Simulation summary

[DFT-HSE06] Ca4La2As3O2 in I4/mmm, (101) surface, 4.4 Å film: calculated bandgap energy = 0.00 eV
[DFT-HSE06] NbVAu in Cmmm: N(E) within ~0.4 eV of EF = 0.503 states/eV per atom, shear modulus (VRH average) = 67.00 GPa, VRH Young's modulus = 180.1 GPa, max. Γ phonon freq. (computed cell) = 291.0 1/cm, formation energy referenced to the Fmmm phases of Nb2Au and V2Au = 15.78 meV/atom, Poisson's ratio (Voigt–Reuss–Hill average) = 0.344
[HISS+SOC] HfPt4S4Se6 in Cm, free-standing 2D crystal, 1 monolayer: ionization potential (IP) = 6.07 eV
[DFT-r2SCAN] Fr2PtH2 in I4/mmm, Rh-on-Pt substitution, substitution level 1/5 (remark: doubtful): largest local magnetic moment (spin contribution) = 0.328 μ_B
[DFT-HSE06] Mn3P in Cmcm (remark: not the ground state): calculated bandgap energy = 0.00 eV [lab value: Mn3P (I-4): band gap = 0 eV (a metal, no gap)]
[DFT-HSE06] Sr2AuZn4Sn3 in C222, Co-on-Zn substitution (site 2 of 3), substitution level 1/12: substitution energy E_sub = 0.12 eV
[DFT (LDA)] Sb2AsSe2 in C2/m, Bi-on-Sb substitution (3-fold site), substitution level 1/12 (remark: doubtful: it includes the strain energy of another functional's geometry): substitution energy E_sub = -0.08 eV
[DFT-PBEsol] strontium selenate in P2_1/c, Sc-on-Sr substitution, substitution level 1/4: total spin magnetic moment of the cell = 1 μ_B, largest local magnetic moment (spin contribution) = 0.299 μ_B